First-principles data

According to GGA-PBEsol, elpasolite Cs₂LiLaI₆ has an atomic volume of 43 Å³/atom.

According to MACE-MPA-0 (machine-learned potential), Ag5Sn2 [P4/mmm] has an atomic volume of 21 Å³/atom.

At the GGA-PBEsol level, Co₆BSnPb [F4̄3m] shows an atomic volume of 12 Å³/atom.

According to r²SCAN, alpha-copper gallium oxide has an atomic volume of 11 Å³/atom. Measurements on it find a volume of 11.32 Å³/atom (diffraction).

According to MACE-MPA-0 (machine-learned potential), Ir₅CuAl₄ [P4/mmm] (-0.5% biaxial strain parallel to (001)) has an atomic volume of 13 Å³/atom.

According to PET-OMAD-S (machine-learned potential), MgZr₂ScRu₂ [I4/mmm] has an atomic volume of 18 Å³/atom.

According to r²SCAN, KAgCl₃ [R3̄c] (+0.8% biaxial strain parallel to (0001)) has an atomic volume of 26 Å³/atom.

At the r²SCAN+D3(BJ) level, Ta2HfS2Se4 [P3m1] (at 3 GPa) shows an atomic volume of 21 Å³/atom.

According to PET-OMat-S (machine-learned potential), Sc₃GeN [Pm3̄m] (under 6 GPa pressure) has an atomic volume of 16 Å³/atom.

At the r²SCAN level, kesterite CdCu₂GeSe₄ shows an atomic volume of 23 Å³/atom.

According to rev-vdW-DF2, Pt₅SSe₄Te₅ [P3m1] (+0.5% biaxial strain parallel to (0001)) has an atomic volume of 22 Å³/atom.

At the rev-vdW-DF2 level, Pt₅PdS₁₂ [C2/m] (-0.8% [100] uniaxial strain) shows an atomic volume of 19 Å³/atom.

According to GGA-PBEsol, HfV3O6 [R-3] (-0.8% biaxial strain in the (0001) plane) has an atomic volume of 12 Å³/atom.

At the DFT-LDA level, CS₂ (carbon disulfide) [Cmce] (under 2 GPa pressure) shows an atomic volume of 19 Å³/atom.

At the MACE-MPA-0 (machine-learned potential) level, MnPd₃Au₄ [Immm] shows an atomic volume of 17 Å³/atom.

At the PET-OMat-S (machine-learned potential) level, IrCoAl₂ [P4/mmm] (+3% biaxial strain parallel to (001)) shows an atomic volume of 13 Å³/atom.

At the GGA-PBEsol level, IrB₂ (iridium diboride) [Pmmn] shows an atomic volume of 9 Å³/atom.

At the PET-OMat-S+D3(BJ) (machine-learned potential) level, C₂H₆Br₅SeTa [Cmc2₁] (under 2 GPa pressure) shows an atomic volume of 17 Å³/atom.

At the GGA-PBEsol level, SnPb₃ [Pmmn] shows an atomic volume of 40 Å³/atom.

According to rigid-ion Morse (force field), Ba₃SrGe₂O₈ [Amm2] has an atomic volume of 14 Å³/atom.

At the PET-OMAD-S (machine-learned potential) level, Ge₃Si₂C [P3m1] (+1% biaxial strain parallel to (101̄0)) shows an atomic volume of 18 Å³/atom.

According to GGA-PBEsol, HfZrV₄Mo₂C₆ [Pm] has an atomic volume of 11 Å³/atom.

According to r²SCAN, Y₂Ni₆AlTl₃ [C2/m] has an atomic volume of 17 Å³/atom.

According to r²SCAN, Mg2GeO4 [Imma] has an atomic volume of 10 Å³/atom. In experiments on Mg2GeO4 (Fd-3m), the volume is 10.01 Å³/atom (diffraction).

At the MACE-MPA-0 (machine-learned potential) level, Y₂Pt₃PdAl₂ [P3m1] (-0.5% [0001] uniaxial strain) shows an atomic volume of 19 Å³/atom.

At the GGA-PBEsol level, SrMnSn [P4/nmm] shows an atomic volume of 26 Å³/atom. In the lab, it shows a volume of 28.01 Å³/atom (diffraction).

According to SevenNet-0 (machine-learned potential), Hf₄MoSi₃ [I4/mcm] has an atomic volume of 17 Å³/atom.

According to HSE, Ti5Rh4Al [P4/mmm] has an atomic volume of 15 Å³/atom.

At the rev-vdW-DF2 level, TlH₂N [P2₁/m] (+1.5% biaxial strain parallel to (001)) (remark: doubtful: a label or description may not fit the structure that was computed) shows an atomic volume of 14 Å³/atom.

According to SevenNet-l3i5 (machine-learned potential), PdPt3Al8 [Pm-3m] has an atomic volume of 18 Å³/atom.

At the PET-OMat-S (machine-learned potential) level, CoPtPdSi3 [P4mm] (at 10 GPa) shows an atomic volume of 13 Å³/atom.

At the GGA-PBEsol level, Sr₅Bi₂OTe [P4/mmm] (under 4.5 GPa pressure) shows an atomic volume of 30 Å³/atom.